Task: estimate the HSE06 result for Bi1 Sb1 Se2 Te1 [R3m, No. 160].
Answer: calculated smallest direct gap 0.941 eV
Measurements on Bi1 Sb1 Se2 Te1 (tetradymite solid solution, R-3m) find a band gap of 0.3 eV (77 K, scanning tunneling spectroscopy).

Task: estimate the PBE+D3 result for rock-salt lithium hydride.
Answer: calculated smallest direct gap 2.985 eV

Task: estimate the PBE result for a slab cut parallel to the (10-10) plane of MgTe (magnesium telluride) (slab thickness of about 12 Å).
Answer: calculated smallest direct gap 2.415 eV

Q: What does PBEsol give for wurtzite zinc telluride?
A: The calculated smallest direct gap is 1.288 eV.
In experiments on ZnTe (P63mc), the band gap is 2.3 eV (nanostructure, micro-photoluminescence of single nanowires at room temperature).